Compound	Symmetry	Case	Theory	Remark	Result	lab value
orthorhombic ordered CaMgSi0.5Ge0.5	Pmc21, #26	-	r2SCAN meta-GGA	-	G_Hill 43.38 GPa; E_VRH 102.0 GPa; Voigt-Reuss-Hill Poisson ratio ν_VRH 0.175; polycrystalline longitudinal sound velocity 6.311 km s⁻¹; polycrystalline transverse sound velocity 3.959 km s⁻¹	-
K2SrMgBi2	P-4m2	-	DFT (PBEsol)	-	lowest zone-centre optic mode frequency (negative when imaginary) 46.79 1/cm	-
rhombohedral AuCs2Br	R3m, #160	constrained to the Cs2AuI lattice	HSE06 hybrid DFT	-	calculated min. direct gap 3.632 eV	-
trigonal Ba2H3Br	P-3m1, #164	shear strain of +3% between the [11-20] and [1-100] directions	GW (G0W0@PBE)	-	calculated min. direct gap 3.865 eV	-
tetragonal Ga2AgAsSe2	I-4m2, #119	-	DFT (PBEsol)	-	heat of formation -0.36 eV per atom	-
monoclinic AuCuBaF6	C2, #5	-	SevenNet-0 (machine-learned potential)	without LO-TO splitting	highest Γ-point phonon frequency 521 1/cm	-
tetragonal YC2	I4/mmm, #139	+2% uniaxial deformation along [110], cell otherwise fixed	HSE06 hybrid DFT	-	calculated band gap 0.00 eV	unstrained YC2 (CaC2 type (C11a), body-centred tetragonal, I4/mmm): band gap = 0 eV (a metal, no gap)
Cu4SSeTe2	P3m1	-	r2SCAN meta-GGA	-	heat of formation -0.12 eV per atom	-
zinc-blende MgS	-	-	RPA@r2SCAN	doubtful: it includes the strain energy of another functional's geometry	heat of formation -1.78 eV per atom	MgS (Fm-3m): formation enthalpy = -84.39 kcal/mol (298 K)
tetragonal GaAgGeO4	I-4, #82	-	r2SCAN meta-GGA	-	atomic volume 14.7 Å3/atom	-
orthorhombic Ga3Sr2Ge	Pmm2, #25	-	DFT (PBEsol)	-	lowest zone-centre optic mode frequency (negative when imaginary) 44.56 1/cm	-
1T-SiTe2	-	under uniaxial strain of +2% in the [11-20] direction	r2SCAN meta-GGA	-	DOS within ~0.2 eV of E_F 0.384 states/eV per atom; average v_F 5.045 10⁵ m/s	-
tetragonal HfMgSb	P4/nmm, #129	-	HSE06 hybrid DFT	-	lowest zone-centre optic mode frequency (negative when imaginary) 96.39 1/cm	-
Al3N2Sb	P3m1	-	DFT (PBEsol)	-	atomic volume 15.1 Å3/atom	-
NbZnI4	C2/m	-	rVV10	-	heat of formation -0.66 eV per atom	-
rock-salt SrO	Fm-3m, #225	shear strain of +1.2% between the [001] and [110] directions	HSE06 hybrid DFT	-	calculated band gap 4.74 eV	unstrained SrO (Fm-3m): band gap = 5.7 eV
orthorhombic ordered Mg0.5Cd0.5Se0.25S0.75	Pmm2, #25	-	DFT-LDA	-	atomic volume 18.8 Å3/atom	-
orthorhombic TaAgCs2Se4	Fddd, #70	under uniaxial strain of -1% in the [010] direction	optPBE-vdW	-	atomic volume 36.2 Å3/atom	-
tetragonal ordered Mg0.5Cd0.5Se	P-4m2, #115	+1.5% biaxial (100) strain at constant perpendicular cell length	HISS	-	calculated band gap 2.60 eV	-
monoclinic NbLaBa2O6	C2/m, #12	-	r2SCAN+D3(BJ)	without LO-TO splitting	highest Γ-point phonon frequency 771 1/cm	-
Nb2S5	C2/m	-	MACE-MPA-0 (machine-learned potential)	doubtful: it relaxed to a cell whose proportions differ from the given one's by over 8%	atomic volume 30.5 Å3/atom	-
tetragonal Ti2YN3	I4/mmm, #139	-	PBEsol+DMFT	-	largest screened d-shell local moment in the paramagnetic phase 0.130 Bohr magnetons; highest instantaneous on-site magnetic moment of the d electrons 1.417 Bohr magnetons; quasiparticle mass enhancement 1.214	-
trigonal Ti2SnTe6	P-31m, #162	-	HSE06+D3(BJ)	-	heat of formation -0.54 eV per atom	-
KNaAu2Se2	Amm2	-	LDA (VWN)	-	calculated min. direct gap 1.821 eV	-
ZnP2	Pna21	-	DFT (PBEsol)	-	lowest zone-centre optic mode frequency (negative when imaginary) 83.91 1/cm; direction-averaged optical dielectric constant 10.21; mean long-wavelength refractive index 3.196	ZnP2 (P41212): refractive index = 3.115 (single crystal, at 632.8 nm, along c, 293 K)
cubic ScBa2AsO6	Fm-3m, #225	-	vdW-DF2	-	effective mass of electrons 0.58 m0	-
hexagonal BeSnSeTe	P63mc, #186	-	rVV10	-	K_0 29 GPa	-
cubic VZr2Ti	F-43m, #216	constrained to the TiNb2V lattice	DFT-LDA	-	DOS within ~0.2 eV of E_F 1.755 states/eV per atom; average v_F 3.334 10⁵ m/s; directionally averaged bare plasma frequency 6.198 eV; direction-averaged resistivity scaling figure of merit (ρ_0λ) 5.123 10⁻¹⁶ Ω m²	-
cubic TiGe	P213, #198	-	PET-OMAD-S (machine-learned potential)	without LO-TO splitting	highest Γ-point phonon frequency 290 1/cm	-
orthorhombic GaBPSb	I212121, #24	-	r2SCAN meta-GGA	-	hole eff. mass (directional harmonic avg.) 0.192 m0	-
cubic VZr3O	Pm-3m, #221	-	rSCAN	doubtful: it includes the strain energy of another functional's geometry	heat of formation -1.06 eV per atom	-
hexagonal GaNb4GeC2	P-6m2, #187	-	DFT (PBEsol)	-	K_0 198 GPa	-